formula & symmetry & system & theory & average volume per atom [A^3/atom] & lab value \\
\hline
AlY₂Ge₃ & Pnma & - & r²SCAN & 21 & - \\
InTiHfN & P6₃mc & treated as non-magnetic & r²SCAN & 16 & - \\
Sm2InGe2 & P4/mbm & - & r²SCAN & 24 & volume = 23.23 Å³/atom (120 K, diffraction) \\
Bi₄Sc₅Te & I4/m & - & r²SCAN & 27 & - \\
Y₃C₂ & P3̄m1 & - & optB86b-vdW & 20 & - \\
Mo₂AlKO₈ & P3̄m1 & - & r²SCAN & 16 & - \\
GaCo₄Fe₂Si & R3̄m & - & r²SCAN & 11 & - \\
Mg30FeNbO32 & P4/mmm & - & r2SCAN+U & 9 & - \\
Lu2MoO6 & C2/c & - & HSE & 12 & - \\
Hf₃ScN₄ & Cmmm & - & r²SCAN & 11 & - \\
Ga₈FeEr₂ & P4/mmm & - & r²SCAN & 18 & - \\
Cu₂Y₃ & Cmmm & - & r2SCAN+rVV10 & 24 & - \\
MgCr2Se4 & Fd-3m & - & r²SCAN & 22 & - \\
Zn₂SiSe₄ & I4̄ & - & r2SCAN+rVV10 & 23 & - \\
Cs₂TeO₃ & P321 & - & r²SCAN & 27 & - \\
NiFe₄ & Fmmm & - & r²SCAN & 12 & - \\
CoY₄Ge₈ & Pmm2 & - & r²SCAN & 20 & - \\
HfTa3C4 & Cmmm & - & r²SCAN & 11 & - \\
NiSr₂Si & Pmmn & - & r²SCAN & 27 & - \\
SrSiF₆ & R3̄m & - & r2SCAN+rVV10 & 11 & - \\
Ga₅CaO₈ & F4̄3m & - & r²SCAN & 11 & - \\
Ag2HgSI2 & Cmc21 & - & r²SCAN & 32 & volume = 30.60 Å³/atom (diffraction) \\
TaGaSr₂O₆ & I4/m & - & r2SCANh & 12 & volume = 12.27 Å³/atom (298 K, diffraction) \\
W₂Ti₂C₃ & R3̄m & - & r²SCAN & 11 & - \\